Calculated properties

Within GGA-PBE, B19 AuCd is found to have an average volume per atom of 19.4 Å³/atom. Measurements on it find a volume of 18.27 Å³/atom (diffraction).

hexagonal SrGa$_{2}$ intermetallic in P6/mmm was studied in r2SCAN meta-GGA, where its average volume per atom equals 25.7 Å³/atom.

Within r2SCAN meta-GGA, rhombohedral Ru$_{2}$Pd$_{3}$ intermetallic in R-3m is found to have an average volume per atom of 14.3 Å³/atom.

hexagonal Pd$_{6}$SiSb$_{2}$ in P-62m was studied in r2SCAN meta-GGA, where its average volume per atom equals 16.4 Å³/atom.

Within r2SCAN+rVV10, cubic Sr$_{3}$La$_{5}$In$_{8}$ intermetallic in Pm-3m is found to have an average volume per atom of 31.2 Å³/atom.

Os2AuAl3 in P4/mmm was studied in r2SCAN meta-GGA, where its average volume per atom equals 14.2 Å³/atom.

Within r2SCAN meta-GGA, YAcAl2O6 in R32 is found to have an average volume per atom of 10.9 Å³/atom.

Within r2SCAN meta-GGA, Nd2O2(CN2) in P63/mmc is found to have an average volume per atom of 15.7 Å³/atom.

orthorhombic rubidium potassium copper phosphide (RbKCuP) in Pnma was studied in r2SCAN+rVV10, where its average volume per atom equals 26.9 Å³/atom.

rhombohedral lithium gadolinium oxide (LiGdO$_{2}$) in R-3m was studied in r2SCAN meta-GGA, where its average volume per atom equals 12.4 Å³/atom.

hexagonal sodium tantalum telluride (NaTaTe$_{2}$) in P6$_{3}$/mmc was studied in r2SCAN meta-GGA, where its average volume per atom equals 25.2 Å³/atom.

Within r2SCAN+rVV10, rhombohedral sodium tantalum fluoride (NaTaF$_{6}$) in R-3 is found to have an average volume per atom of 14.3 Å³/atom.

Cu2Al in P-62m was studied in r2SCAN meta-GGA, where its average volume per atom equals 12.4 Å³/atom.

trigonal Rb$_{2}$Al$_{2}$As$_{2}$O$_{7}$ in P-3m1 was studied in r2SCAN meta-GGA, where its average volume per atom equals 17.2 Å³/atom.

Within r2SCAN+rVV10, cubic LaYNi$_{4}$ intermetallic in F-43m is found to have an average volume per atom of 15.4 Å³/atom.

cubic yttrium indium nitride (Y$_{3}$InN) in Pm-3m was studied in GGA-PBE, where its average volume per atom equals 22.4 Å³/atom.

K2Na2Mg3H10 in I4/mmm was studied in r2SCAN meta-GGA, where its average volume per atom equals 12.8 Å³/atom.

ceria (CeO$_{2}$) was studied in r2SCAN+rVV10, where its average volume per atom equals 13.3 Å³/atom. Experiment gives it a volume of 13.20 Å³/atom (diffraction).

Within r2SCAN+rVV10, RbLaSe2 in R-3m is found to have an average volume per atom of 33.7 Å³/atom. When it is measured, the volume is 33.60 Å³/atom (153 K, diffraction).

Within r2SCAN+D4, trigonal Si(SO$_{4}$)$_{2}$ in P-3 is found to have an average volume per atom of 11.2 Å³/atom.

Within r2SCAN meta-GGA, NpAu2Cd2 in C2/m is found to have an average volume per atom of 22.0 Å³/atom.

tetragonal ZnSb$_{2}$O$_{4}$ in P4$_{2}$/mbc was studied in r2SCAN meta-GGA, where its average volume per atom equals 15.6 Å³/atom. In experiments on it, the volume is 15.28 Å³/atom (diffraction).

Within r2SCAN+rVV10, hexagonal SrCu intermetallic in P6$_{3}$/mmc is found to have an average volume per atom of 30.6 Å³/atom.

tetragonal praseodymium iron silicide (PrFe$_{2}$Si$_{2}$) in I4/mmm was studied in r2SCAN meta-GGA, where its average volume per atom equals 16.8 Å³/atom. Measurements on PrFe2Si2 (I4/mmm) find a volume of 16.21 Å³/atom (diffraction).

hexagonal Gd$_{3}$Sc$_{3}$Pd$_{2}$Ag intermetallic in P-62m was studied in GGA-PBE, where its average volume per atom equals 24.2 Å³/atom.

rhombohedral HfNF in R-3m was studied in r2SCAN+rVV10, where its average volume per atom equals 11.4 Å³/atom.

rhombohedral actinium thorium nitride (AcTh$_{3}$N$_{5}$) in R3m was studied in r2SCAN meta-GGA, where its average volume per atom equals 18.3 Å³/atom.

Within r2SCAN meta-GGA, orthorhombic barium strontium antimonide (Ba$_{2}$SrSb$_{2}$) in Pnma is found to have an average volume per atom of 42.7 Å³/atom.

orthorhombic calcium aluminum nitride (Ca$_{3}$AlN$_{3}$) in Pnma was studied in r2SCAN meta-GGA, where its average volume per atom equals 14.2 Å³/atom.

Within r2SCAN+rVV10, orthorhombic Ba$_{2}$InSbTe$_{5}$ in Cmc2$_{1}$ is found to have an average volume per atom of 36.4 Å³/atom. Measurements on Ba2InSbTe5 (Pnma) find a volume of 35.34 Å³/atom (153 K, diffraction).

orthorhombic rubidium magnesium mercury fluoride (Rb$_{4}$MgHgF$_{8}$) in Cmmm was studied in r2SCAN+rVV10, where its average volume per atom equals 17.8 Å³/atom.

Within r2SCAN+rVV10, orthorhombic NaScBr$_{3}$F in Cmmm is found to have an average volume per atom of 26.8 Å³/atom.